Computed values

trirutile-type magnesium tantalate, -1.5% biaxial strain in the (001) plane | MACE-MPA-0 (machine-learned potential) | volume: 11.5 Å3/atom; vs measured: unstrained MgTa2O6 (P42/mnm): volume 11.38 Å³/atom (diffraction)
Ge3Sb2Se2Te4 (R3m) | TPSS | density of states N(E) averaged over approximately EF ± 0.4 eV: 0.218 states/eV per atom
AuPAs (P213) | GGA-PBEsol | νH: 0.359 | polycrystalline longitudinal sound velocity: 4.282 km s⁻¹ | isotropic aggregate VS: 2.006 km s⁻¹ | θD^el: 253.8 K
SrSnSb2O8 (C2/m) | HSE | formation energy: -1.64 eV/atom
Ga2CuNiPd4 (P4/mmm) | HSE | lowest zone-center optical phonon frequency (negative if imaginary): 32.47 cm-1
NiCu3V12 (I4/mmm), on the lattice of Ti12Cu3Ni | r²SCAN | density of states N(E) averaged over approximately EF ± 0.4 eV: 1.539 states/eV per atom
hexagonal Sb2Te | rVV10 | volume: 33.9 Å3/atom
Ca2MoO5 (C2), -0.75% biaxial strain in the (001) plane | SevenNet-0 (machine-learned potential) | strain energy: 0.582 meV/atom | mean biaxial stress (tension positive): -0.809 GPa
Ti5Mo3 (P4/mmm) | HSE | volume: 16.3 Å3/atom
Pb3Ru4Mn (I4/mmm), -0.8% biaxial strain in the (001) plane | HISS | magnetization M: 0.00 μB/atom
CrTi4N4 (I4/m) | r²SCAN (remark: doubtful: two programs disagree under PBEsol) | maximum local spin moment: 2.025 μ_B
Cr3Sr2As2O2 (I4/mmm), spins alternating (100) planes | HSE | magnetization M: 0.00 μB/atom